Calculated properties

monoclinic MgTiTa2O8 (P2, No. 3), neutral oxygen self-interstitial, 24-atom cell by GGA-PBEsol → displacement d_max of the most displaced host atom 0.591 angstrom
beta-Si3N4 (P63/m), neutral N interstitial, 28-atom cell, N-rich by GGA-PBEsol (remark: doubtful) → E_form 4.96 eV
tetragonal ScSi2TaO8 (I-4m2, No. 119), neutral vacancy on the silicon sublattice (site 1 of 2), 36-atom cell, from the pure elements by GGA-PBE → E_form 11.53 eV
rock-salt HfN (Fm-3m) by GGA-PBE → near-Fermi-level density of states (DOS, window half-width ≈ 0.4 eV) 0.289 states/eV per atom
hexagonal NiFe (P-6m2, No. 187), (11-20) face, 7.4 Å film by GGA-PBEsol → avg. NN distance rNN 2.412 angstrom, film thickness measured between the outermost atomic centers 6.100 angstrom, smallest interatomic separation 2.405 angstrom
trigonal CuZnS2 (P3m1, No. 156), silver-for-copper substitution, under +2% of biaxial strain in the (0001) plane, 1 in 9 by GGA-PBE (remark: doubtful: it includes the strain energy of another functional's geometry) → ΔE_sub 0.54 eV
monoclinic ordered Hf0.5Zr0.5O2 (Pc, No. 7), nitrogen-for-oxygen substitution (site 2 of 4), 12.5% N by LDA → net spin magnetic moment per cell 1 μB, largest atomic spin magnetic moment 0.578 μB
trigonal ordered Ge0.5SiSn0.5C (P3m1, No. 156), neutral hydrogen interstitial, 24-atom cell by GGA-PBEsol → near-Fermi-level density of states (DOS, window half-width ≈ 0.4 eV) 0.091 states/eV per atom
CaF2-type CoSi2, (111) face, 9.3 Å film by GGA-PBE → surface energy 1.51 J m-2
3R-MoSe2, two-dimensional crystal, 1 layer by GGA-PBE → valence band maximum below the vacuum level 5.27 eV
Sc2CO (P-6m2), neutral Sc vacancy (next to 2 C and 3 O), 32-atom cell, from the pure elements by PET-OMAD-S (machine-learned potential) → E_form 5.66 eV
lonsdaleite (C) (P63/mmc, No. 194), (10-11) face, 8.7 Å film, hydrogen-capped by GGA-PBE → calculated E_gap 2.45 eV; vs experiment: bulk C (diamond, Fd-3m): band gap 5.5 eV
orthorhombic AgCuAs2Te2 (Pmn21, No. 31), phosphorus-for-tellurium substitution (next to 3 Ag and 1 As), 1 in 8 by GGA-PBE → near-Fermi-level density of states (DOS, window half-width ≈ 0.4 eV) 0.260 states/eV per atom
trigonal InAuCuSb (P3m1, No. 156), (11-20) face, 4.3 Å film by GGA-PBE → work function φ 4.37 eV
orthorhombic LaFe2AsN (Cmcm, No. 63), (100) face, 7.7 Å film by GGA-PBEsol (remark: doubtful) → near-Fermi-level density of states (DOS, window half-width ≈ 0.2 eV) 0.957 states/eV per atom
WIrO4 (P21/c), (001) surface, 10.4 Å film by GGA-PBE → work function φ 5.12 eV